{"compound": "SiGe", "space_group": "P3m1", "method": "rSCAN", "calculated energy gap [eV]": 0.68, "lab value": "Si0.5Ge0.5 (alloy, amorphous): optical gap = 1.43 eV (film, hydrogenated a-Si,Ge:H, about 50 at.% Ge, magnetron sputtered, Tauc plot)"}
{"compound": "Y2ScInN4", "space_group": "I-4m2", "method": "PBE", "E_form [eV/atom]": -1.42}
{"compound": "K2TaNbO6", "space_group": "R3m", "system": "+2.25% biaxial strain in the (0001) plane, other dimensions held", "method": "r2SCAN", "CBM effective mass [m_0]": 1.25}
{"compound": "In4Ga4P5As3", "space_group": "Cm", "system": "+0.8% uniaxial strain along [010]", "method": "HSE06", "calculated min. direct gap [eV]": 1.049}
{"compound": "SnGe5", "space_group": "C2/m", "system": "+1% biaxial strain in the (001) plane", "method": "PET-MAD-S 1.6 (machine-learned potential)", "atomic volume [Å3/atom]": 25.3}
{"compound": "Mo2NbCN2", "space_group": "Pm", "system": "-1.2% biaxial strain in the (001) plane", "method": "PBE", "average DOS within approximately ±0.2 eV of the Fermi level [states/eV per atom]": 0.412}
{"compound": "BiTiAl2O6", "space_group": "R3", "method": "HSE06", "net spin moment [μB per atom]": 0.10}
{"compound": "Al5As4Sb", "space_group": "I-4m2", "system": "-1% biaxial strain in the (001) plane", "method": "PBEsol", "strain perpendicular to the (001) plane [%]": 1.016}
{"compound": "ZrS2", "space_group": "Fm-3m", "method": "PBE+D2", "remark": "doubtful: it includes the strain energy of another functional's geometry", "E_form [eV/atom]": -1.25, "lab value": "ZrS2 (P-3m1): formation enthalpy = -576.9 kJ/mol (at 298 K)"}
{"compound": "B2NSb", "space_group": "R3m", "method": "rSCAN", "remark": "doubtful: it includes the strain energy of another functional's geometry", "E_form [eV/atom]": 0.76}
{"compound": "Sn2Si3C2Ge3", "space_group": "R3m", "method": "SevenNet-l3i5 (machine-learned potential)", "remark": "doubtful: it relaxed to a cell whose proportions differ from the given one's by over 8%", "atomic volume [Å3/atom]": 19.2}
{"compound": "RuVO4", "space_group": "P21/c", "system": "+2% biaxial strain in the (001) plane", "method": "LDA", "average DOS within approximately ±0.4 eV of the Fermi level [states/eV per atom]": 0.861}